Simulation summary

According to PET-OMAD-S (machine-learned potential), GaP has a Voigt-Reuss-Hill Poisson ratio ν$_{VRH}$ of 0.259, an isotropic aggregate V$_P$ of 5.771 km/s, a transverse acoustic velocity v$_T$ in polycrystalline form of 3.291 km/s and a Debye temperature (elastic) of 400.5 K. In experiments on GaP (F-43m), the Poisson's ratio is 0.31 (single crystal), the longitudinal speed of sound is 6.32 km/s (298 K), the transverse speed of sound is 3.75 km/s and the Debye temperature is 445 K (zincblende). At the PBEsol level, Cd$_2$PCl(11$\bar{2}$0) surface (R3m) (film thickness 8.6 Å) shows a valence band maximum below the vacuum level of 5.39 eV. At the PBE+rVV10L level, a (001)-oriented film of TiSi$_2$ (thickness t ≈ 7 Å) shows a work function φ of 4.51 eV. At the LDA level, PtPdGeSi (Pm) shows a near-Fermi-level density of states (DOS, window half-width ≈ 0.4 eV) of 0.265 states/eV per atom. According to PBEsol, the (10-10) surface of LaNiZn (P-62m) (12.3 Å film) has an average nearest-neighbor distance of 2.655 Å, a vertical distance between the film's topmost and bottommost nuclei of 11.00 Å and a closest atom–atom distance of 2.496 Å. According to r2SCAN+D4, a freestanding sheet of Cu$_2$SO$_4$ (Fddd) (2-layer-thick film) has a conduction-band effective mass of 0.79 mₑ. According to PBEsol, CuIn$_4$ (Ccce) has a frequency of the lowest Γ-point optical mode (negative values denote imaginary frequencies) of 35.31 1/cm. At the PBE+U level, a zirconium substitutional on hafnium in PbSrHfTiO$_6$ (Pmm2) (sublattice concentration 1/4) shows a calculated largest gap near E$_F$ of 2.765 eV and a calculated occupied-unoccupied gap of 2.765 eV. According to PW91, a (0001) film of Co (about 12 Å thick) has a magnetic moment of 1.60 μ_B/atom. According to PBE, the (100) surface of Sr2TiSnO6 (I4/m) (11.3 Å film) has an E$_{vac}$ − E$_{CBM}$ of 3.55 eV. At the PBE level, LiMnO$_2$ (P2/c) shows a largest on-site spin moment of 3.444 μB. Measurements on LiMnO2 (Pmmn) find an ordered moment of 3.69 μB (for Mn, at 11 K, by neutron diffraction, on a powder). According to PW91, a phosphorus substitutional on selenium (next to 3 Cu and 1 Zn) in CuZnSe$_2$ (R3m) (doped with 25% phosphorus) has a near-Fermi-level density of states (DOS, window half-width ≈ 0.4 eV) of 0.531 states/eV per atom.